Calculations on BaSnHf2O6 (P4/mmm) with HSE06@PBE yield a calculated direct band gap of 4.270 eV.
Calculations on 2H-InAs with PBE0 yield a calculated direct band gap of 1.104 eV. When InAs (wurtzite, P63mc) is measured, the band gap is 0.44 eV (nanostructure, 300 K, polarized photocurrent spectroscopy).
Calculations on orthorhombic Li4ZrS3O (No. 36) (ε_[100] = -1.6%, uniaxial) with DFT (PBE) yield a calculated direct band gap of 2.716 eV.
Calculations on rhombohedral BaTiO3 (uniaxially strained by +3% along [0001], zero transverse strain) with GW (G0W0@PBE) yield a calculated direct band gap of 4.500 eV. Experimentally, unstrained BaTiO3 (P4mm) has a smallest direct gap of 3.05 eV (298 K, optical absorption).
Calculations on BiSbS3 (Pnma) with DFT (PBEsol) yield a calculated direct band gap of 1.135 eV.
With DFT (PBE), we obtain for zincblende MgTe a calculated direct band gap of 2.463 eV. In the lab, MgTe (F-43m) shows a band gap of 3.6 eV.
With GW (G0W0@PBE), we obtain for diamond cubic Si (Fd-3m) a calculated direct band gap of 3.213 eV. Experimentally, it has a smallest direct gap of 3.37 eV (0 K, at Gamma point).
With HSEsol, we obtain for a nanosheet of SnTe2 a calculated direct band gap of 0.704 eV.
With HSE06@PBE, we obtain for rhombohedral CdB2ZrO6 (No. 148) ((0001)-plane biaxial strain: +2%, cell clamped out of plane) a calculated direct band gap of 5.596 eV.
Calculations on cubic TiO2 (No. 225) with HSEsol yield a calculated direct band gap of 3.319 eV. Experimentally, TiO2 (anatase, I41/amd) has a smallest direct gap of 3.98 eV (experiment quoted from earlier work).
With DFT (r2SCAN), we obtain for ZrO2 (Pnma) a calculated direct band gap of 4.875 eV. Experimentally, ZrO2 (monoclinic, P21/c) has a smallest direct gap of 5.3 eV (electron energy loss spectroscopy).
With PBEsol+D3, we obtain for monoclinic CdZnSeTe (No. 6) (biaxial ε_∥ = +1%, (001) plane) a calculated direct band gap of 0.589 eV.